- Ta2Mo2S7Te (#156), neutral Vac_Mo defect (site 2 of 2), 36-atom host supercell: r²SCAN+D3(BJ) average DOS within approximately ±0.4 eV of the Fermi level 0.420 states/eV per atom
- Fe-Pt-Ni compound FePt3Ni3 (#160), (11-20) facet, 4.0-Å-thick slab: PBEsol magnetic moment 0.98 μ_B/atom
- cobalt chromium telluride CoCr2Te4 (#12), (001) facet, 11.6-Å-thick slab: HSE12 magnetic moment 1.02 μ_B/atom
- SrCaNH (#74): r²SCAN electron effective mass 0.66 m_0
- barium copper arsenide BaCu4As2 (#166), Si_As defect, on 1 of 8 sublattice sites: HSE06 substitution energy 1.04 eV
- Cd4Sn2SeS7 (#6): r²SCAN electron effective mass 0.24 m_0
- Ca3AsP2 (#189), Ga_As defect, on 1 of 6 sublattice sites: SCAN computed largest Eg near the Fermi energy 0.244 eV, computed gap between the highest occupied and lowest unoccupied levels 0.244 eV
- Sc-Ti-Ni-Ga compound ScTiNi4Ga2 (#187), neutral Vac_Ni defect (next to 3 Ga, 4 Ni, 3 Sc and 1 Ti), relative to the pure elements, supercell of 32 atoms: PBEsol ΔEf 1.34 eV
- Mg-Sc-Hf compound MgSc2Hf (#123), (110) facet, 9.0-Å-thick slab: r²SCAN+SOC work function 3.36 eV
- lead titanium oxide PbTiO3 (#11), neutral Vac_Pb defect, 30-atom host supercell: PBEsol (remark: doubtful: it relaxed to a cell whose proportions differ from the given one's by over 8%) computed largest Eg near the Fermi energy 1.625 eV, computed gap between the highest occupied and lowest unoccupied levels 0.961 eV
- platinum nickel germanide PtNiGe2 (#11), (010) facet, 7.2-Å-thick slab: HSE06 (remark: doubtful: it includes the strain energy of another functional's geometry) γ_surf 1.49 J/m²
- AgC4N3 (Ima2), sheet, 1 layer: r²SCAN+D4 cleavage energy 0.28 J/m²
- GaAlSe3, sheet: HSE06 computed largest Eg near the Fermi energy 2.968 eV, computed gap between the highest occupied and lowest unoccupied levels 2.968 eV
- Sc-Ru-Co compound Sc6RuCo (#139), (100) facet, 11.1-Å-thick slab: r²SCAN magnetic moment 0.28 μ_B/atom
- Pt2CuAl (Pmmm): r²SCAN+SOC average DOS within approximately ±0.4 eV of the Fermi level 0.245 states/eV per atom
- In5Ga3Te4Se4 (#156): BLYP+D3(BJ) computed gap between the highest occupied and lowest unoccupied levels 0.081 eV
- LaRhPdSbAs, (100) film, about 9 Å thick (on the ordered crystal's own axes), with Ir for the outermost Rh: PBEsol average DOS within approximately ±0.2 eV of the Fermi level 0.593 states/eV per atom
- Pt-Ni-Co compound Pt4NiCo5 (#65): EAM (force field) atomic volume 12.4 Å3/atom
- silver cadmium aluminum sulfide AgCd2AlS4 (#121), (100) facet, 11.5-Å-thick slab: PBEsol γ_surf 0.67 J/m²
- Pd4Ni4Sn3Ge (Cm): MACE-MPA-0 (machine-learned potential) atomic volume 15.5 Å3/atom
- barium bismuth iodide Ba2BiI (#166), (10-10) facet, 13.1-Å-thick slab: PBEsol γ_surf 0.62 J/m²
- GeSe (C2/m): rev-vdW-DF2 atomic volume 24.9 Å3/atom; vs experimental value: GeSe (Pnma): volume = 22.57 Å³/atom (diffraction)
- Ba-Au-Sn compound BaAuSn3 (#107), (100) facet, 7.5-Å-thick slab: HSE06 (remark: doubtful: it includes the strain energy of another functional's geometry) γ_surf 0.51 J/m²
- molybdenum rhenium tin sulfide MoReSn2S8 (#1): OFR2 average DOS within approximately ±0.4 eV of the Fermi level 0.318 states/eV per atom
- ScZrPSe(11-20) slab (#160), 3.7-Å-thick slab: r²SCAN+rVV10 average DOS within approximately ±0.2 eV of the Fermi level 0.816 states/eV per atom
- yttrium silver hafnium sulfide YAgHfS4 (#74), neutral Ag_Y defect, 28-atom host supercell: HSE06 computed largest Eg near the Fermi energy 0.873 eV, computed gap between the highest occupied and lowest unoccupied levels 0.354 eV
- V3Mo5 (Im-3m), neutral Mo vacancy (next to 2 Mo and 6 V), 32-atom cell: AM05 average DOS within approximately ±0.4 eV of the Fermi level 0.816 states/eV per atom
- Ni-Au compound NiAu4 (#87), (110) facet, 8.9-Å-thick slab: mBEEF work function 5.29 eV
- RbTl2F7 (Cmmm): r²SCAN atomic volume 16.9 Å3/atom
- V-W compound V4W5 (#139): vdW-DF (remark: doubtful: it includes the strain energy of another functional's geometry) formation energy per atom -0.06 eV atom⁻¹
- Au-Cu-Zn compound Au2Cu3Zn3 (#47), neutral Vac_Au defect, 32-atom host supercell: PBEsol average DOS within approximately ±0.4 eV of the Fermi level 0.293 states/eV per atom
- thortveitite (Sc2Si2O7) (C2/m), Cu substituting for Si, 16.7% Cu: r²SCAN cell parameter a 6.501 Å, b-axis length 8.583 Å, c lattice constant 4.746 Å, average distance from the dopant site to its 4 nearest neighbors 1.809 Å, change in cell volume per atom 1.604 %